Cs2BeSiS4 (C2) was studied in r2SCAN, where its optical dielectric constant equals 3.48. Within r2SCAN, orthorhombic NdTiNbO6 (neodymium titanium niobium oxide) (P212121) is found to have an optical dielectric constant of 5.36, a frequency of the softest optical mode at the Brillouin-zone center of 55 1/cm, a maximum phonon frequency ω_max at Γ (with NAC) of 857 1/cm and a mean polar phonon frequency of 118 1/cm. trigonal AgLuTe2 (silver lutetium telluride) (P3m1) was studied in r2SCAN, where its optical dielectric constant equals 8.59, its frequency of the softest optical mode at the Brillouin-zone center equals 51 1/cm and its frequency of the highest phonon mode equals 172 1/cm. Within r2SCAN, zincblende copper monoiodide is found to have an optical dielectric constant of 5.76. Experiment gives it an electronic permittivity of 4.84. Within r2SCAN, K2LiBF6 (Fm-3m) is found to have an optical dielectric constant of 2.15, a frequency of the lowest-lying optical mode of -210 1/cm and a maximum phonon frequency ω_max at Γ (with NAC) of 697 1/cm. Within HSE06, cubic double perovskite Rb2NaBiF6 is found to have an optical dielectric constant of 2.15, a frequency of the softest optical mode at the Brillouin-zone center of -67 1/cm and a maximum phonon frequency ω_max at Γ (with NAC) of 474 1/cm. Within r2SCAN, monoclinic BiOI (bismuth(III) oxyiodide) (C2/m) is found to have an optical dielectric constant of 6.49. hexagonal Pm3AgSnS7 (promethium silver tin sulfide) (P63) was studied in r2SCAN, where its optical dielectric constant equals 7.11, its frequency of the softest optical mode at the Brillouin-zone center equals 34 1/cm, its maximum phonon frequency ω_max at Γ (with NAC) equals 402 1/cm and its mean polar phonon frequency equals 130 1/cm. NaLi2Br3 (Cc) was studied in r2SCAN, where its optical dielectric constant equals 2.55, its frequency of the softest optical mode at the Brillouin-zone center equals 44 1/cm, its maximum phonon frequency ω_max at Γ (with NAC) equals 381 1/cm and its mean polar phonon frequency equals 154 1/cm. Cu2ZnBr4 (P-42m) was studied in r2SCAN, where its optical dielectric constant equals 4.23, its frequency of the lowest-lying optical mode equals 45 1/cm, its maximum phonon frequency ω_max at Γ (with NAC) equals 219 1/cm and its Cu Einstein frequency (other atoms held fixed) equals 108 1/cm. Within r2SCAN, BaSnGe3O9 (P-6c2) is found to have an optical dielectric constant of 3.03, a frequency of the softest optical mode at the Brillouin-zone center of 54 1/cm, a maximum phonon frequency ω_max at Γ (with NAC) of 916 1/cm and a mean polar phonon frequency of 98 1/cm. monoclinic Bi2 Cl4 Hg1 Se2 (C2/m) was studied in r2SCAN, where its optical dielectric constant equals 6.25, its frequency of the softest optical mode at the Brillouin-zone center equals 20 1/cm, its maximum phonon frequency ω_max at Γ (with NAC) equals 254 1/cm and its mean polar phonon frequency equals 23 1/cm. tetragonal Li3 Na1 O4 Si1 (I4/m) was studied in r2SCAN, where its optical dielectric constant equals 2.51, its frequency of the lowest-lying optical mode equals -66 1/cm and its maximum phonon frequency ω_max at Γ (with NAC) equals 1028 1/cm. monoclinic Br2 Cl1 K1 (P21/m) was studied in r2SCAN, where its optical dielectric constant equals 4.09, its frequency of the softest optical mode at the Brillouin-zone center equals 32 1/cm and its maximum phonon frequency ω_max at Γ (with NAC) equals 247 1/cm. Within r2SCAN, orthorhombic Cl2 O3 Sb2 Zn1 (Pnma) is found to have an optical dielectric constant of 3.99. Within r2SCAN, α-tellurium(IV) oxide is found to have an optical dielectric constant of 5.18. Measurements on TeO2 (P41212) find an electronic permittivity of 5.38 (alpha, tetragonal paratellurite, single crystal, along c, 300 K, FT-IR reflectance).